CsSc₃Zr₂N₆ (cesium scandium zirconium nitride) (space group P3̄m1, no. 164) by PBEsol -> net magnetization 0.00 μ_B/atom
Mg₁₅CaGe₁₆AsN₃₁ (space group P1, no. 1), neutral vacant Ge site (VGe), Ge-rich conditions by r2SCAN -> defect formation energy 0.15 eV
K₁₅Al₁₇Se₃₂ (potassium aluminum selenide) (space group P1, no. 1) by r2SCAN -> mean atomic volume 26.3 Å3/atom
Ba3Ir2O9 (space group P-3m1) by r2SCAN -> shear modulus 44 GPa, tensile modulus 112 GPa
Cd₁₀GdNaO₈S₄ (space group P1, no. 1) by HSEsol -> mean atomic volume 18.4 Å3/atom
nickel orthovanadate (Ni₃V₂O₈) (space group R3̄m, no. 166) by r2SCAN+U -> mean atomic volume 10.7 Å3/atom [observed: Ni3V2O8 (Cmce): volume 10.65 Å³/atom (diffraction)]
In₂Bi intermetallic (space group P6₃/mmc, no. 194), (112̄0) surface by RPBE (remark: relaxed again to a volume 10% larger than its try's) -> ΔE_O (RPBE) 0.77 eV, ΔE_ads(CO) at the RPBE level -0.01 eV, DFT-RPBE adsorption energy of atomic oxygen minus that of CO 0.78 eV
LiCu5As2Se8 (space group P-4) by r2SCAN -> bulk modulus B 59 GPa
Mo₂Ti₃SiC₄ (space group P6₃/mmc, no. 194) by r2SCAN -> shear modulus 158 GPa, tensile modulus 395 GPa
Li₂CdSnS₄ (lithium cadmium tin sulfide) (space group C222₁, no. 20) by HSE06 -> computed minimum direct energy gap 3.18 eV, computed Eg^SOC 3.17 eV [observed: Li2CdSnS4 (orthorhombic, Pmn21): band gap 3.26 eV]
CsSc₁₂Se₁₅ (cesium scandium selenide) (space group P6̄2m, no. 189) by r2SCAN -> bulk modulus B 35 GPa
Ca₂Sr₃Ba₃Na₂B₆N₁₂ (space group P1̄, no. 2), (11̄0) surface by r2SCAN (remark: may be polar) -> surface energy σ 1.15 J/m^2